| crystal | space group | method | remark | highest zone-center phonon frequency [cm-1] | measured |
|---|---|---|---|---|---|
| Bi2CdGeO6 | Pbcn, #60 | r2SCAN | without LO-TO splitting | 770 | - |
| MnFeS2 | P-4m2 | r2SCAN+rVV10 | without LO-TO splitting | 328 | - |
| BaMo2O2(P2O7)2 | P2_1/c, #14 | r2SCAN+U | without LO-TO splitting | 1240 | - |
| HgIr2S4 | Fd-3m | r2SCAN | without LO-TO splitting | 418 | - |
| Sc3IrO7 | C222_1, #20 | r2SCAN | without LO-TO splitting | 849 | - |
| Y2Cu2O5 | Pnma | r2SCAN | without LO-TO splitting | 722 | - |
| BaSc2(P2O7)2 | P-1, #2 | r2SCAN | without LO-TO splitting | 1219 | - |
| LaAuS2 | Pnnm | r2SCAN+rVV10 | without LO-TO splitting | 341 | - |
| BiCuW2O8 | P-1, #2 | r2SCAN | without LO-TO splitting | 891 | - |
| bismuth chromite (BiCrO3) | C2/c, #15 | r2SCAN+U | without LO-TO splitting | 692 | - |
| SnTe3O8 | Ia-3, #206 | r2SCAN | without LO-TO splitting | 847 | - |
| C10H6CuN4NiS4 | P4_2/mmc, #131 | r2SCAN+U+rVV10 | without LO-TO splitting | 3480 | - |
| Ti4GeSi3 | P21/m | r2SCAN | without LO-TO splitting | 458 | - |
| CuP3O9 | Cc, #9 | r2SCAN | has imaginary modes; without LO-TO splitting | 1275 | - |
| V5Ge3 | P6_3/mcm, #193 | r2SCAN | without LO-TO splitting | 348 | - |
| Sr2MnSbO6 | I4/m, #87 | r2SCAN+U | without LO-TO splitting | 756 | - |
| SnAs4Te7 | P-3m1, #164 | r2SCAN+rVV10 | has imaginary modes; without LO-TO splitting | 198 | - |
| K3Cu2HP4O14 | P-1 | r2SCAN | has imaginary modes; without LO-TO splitting | 1420 | - |
| Na2GeTeO6 | P-31c | r2SCAN | without LO-TO splitting | 727 | - |
| MgCrBO4 | Pnma | r2SCAN+U | without LO-TO splitting | 1002 | - |
| CaCrF5 | P2_1/c, #14 | r2SCAN+U | without LO-TO splitting | 664 | - |
| Ba3Ta4O12 | Im-3m, #229 | r2SCAN | without LO-TO splitting | 733 | - |
| Ca6S5 | C2/m, #12 | r2SCAN+rVV10 | without LO-TO splitting | 271 | - |
| cubic yttrium oxide | Ia-3, #206 | r2SCAN | without LO-TO splitting | 592 | highest zone-centre phonon 592 cm⁻¹ (powder, Raman) |